Within r2SCAN, K2CsBr3 [I4/mmm] is found to have an incompressibility of 14 GPa. Within r2SCAN, the (001) surface of rutile HfO2 [P42/mnm] (8.0 Å film) is found to have a calculated smallest valence-to-conduction band gap at the same k-point of 3.826 eV. Experimentally, bulk HfO2 (monoclinic, P21/c) has a smallest direct gap of 5.61 eV (powder, 300 K, diffuse reflectance). Cr2Ta [I4_1/amd] was studied in LAK, where its DOS near EF (about ±0.4 eV) equals 0.876 states/eV per atom. Within HSE06, the neutral V_Zr defect (site 1 of 3) in Zr4Hf2CN5 [Pmmm] (48-atom cell, from the pure elements) (remark: doubtful: it includes the strain energy of another functional's geometry) is found to have an energy of formation of 4.25 eV. Within r2SCAN, the (101) surface of MoRu3Si2 [P4/mmm] (11.0 Å film) is found to have a DOS near EF (about ±0.2 eV) of 0.559 states/eV per atom. Within PBEsol, OsNaO3 [Pnma] is found to have an incompressibility of 153 GPa. In the lab, it shows a bulk modulus of 152 GPa (orthorhombic perovskite, synchrotron XRD compression to 41 GPa). Cl substituting for Te (next to 2 Pb and 4 Sn) in PbSn3Te4 [Cmmm] (1 in 16) was studied in SOGGA, where its calculated energy gap between occupied and unoccupied states equals 0.000 eV. Within BEEF-vdW, the neutral V_Ti defect in GaInTi2 [P4/mmm] (32-atom cell) is found to have a DOS near EF (about ±0.4 eV) of 0.805 states/eV per atom. NiAg2Ir4 [Cm] was studied in HSE06, where its calculated bandgap energy equals 0.00 eV. V2TiC2(010) [Immm] (8.0 Å film) was studied in r2SCAN, where its DOS near EF (about ±0.2 eV) equals 0.533 states/eV per atom. Within r2SCAN, the Cu_Rh defect (14-fold site) in Rh5FeTi2B2 [P4/mbm] (1 in 20) is found to have a unit-cell parameter a of 9.104 Å, a unit-cell parameter c of 3.014 Å, a ⟨d⟩ from the doped site to its 2 NNs of 2.146 Å and a per-atom volume change ΔV/V0 of -0.373 %. Within HSE06, the Au_Ni defect in AlNiPdHf [P6_3mc] (1 in 8) is found to have a DOS near EF (about ±0.4 eV) of 0.386 states/eV per atom. Within HSE06, a (10-11) film of Fe3AlGe (about 8 Å thick (on the ordered crystal's own axes)) is found to have a DOS near EF (about ±0.2 eV) of 0.416 states/eV per atom, a spin polarization around the Fermi energy of 0.18 % and a maximum spin magnetic moment on a single atom of 2.837 Bohr magnetons. Within LDA, the Re_Si defect in ditantalum silicide [I4/mcm] (1 in 8) (remark: doubtful: it includes the strain energy of another functional's geometry) is found to have a ΔE_sub of 2.16 eV. Within PBEsol, Fe substituting for Sn in stannite Cu2HgSnSe4 [I-42m] (1 in 4) (remark: doubtful: the moment doesn't fit the electron count, so bands are partly filled on this k-mesh) is found to have a net spin magnetic moment per cell of 3.703 Bohr magnetons and a maximum spin magnetic moment on a single atom of 3.053 Bohr magnetons. Within r2SCAN, dimagnesium silicate [P-3m1] is found to have a formation energy per atom of -3.01 eV atom⁻¹. In experiments on Mg2SiO4 (forsterite, Pnma), the formation enthalpy is -2177 kJ/mol, or -3.2236 eV/atom (298.15 K).